DFT results

Q: What does r²SCAN give for rhombohedral InPd₃Ca₂ [R3̄m, no. 166]?
A: The volume is 20.3 Å³/atom.

Q: What does r²SCAN give for hexagonal Ga₃Zr₂Hf₃ [P6₃/mcm, no. 193]?
A: The volume is 19.9 Å³/atom.

Task: estimate the r²SCAN+rVV10 result for triclinic C₁₀H₂₂PPt [P1̄, no. 2].
Answer: volume 8.4 Å³/atom

Experiment gives Pb2MgWO6 (Pnma) a volume of 12.90 Å³/atom (diffraction).
Q: What does r²SCAN give for antiferroelectric lead magnesium tungstate?
A: The volume is 13.1 Å³/atom.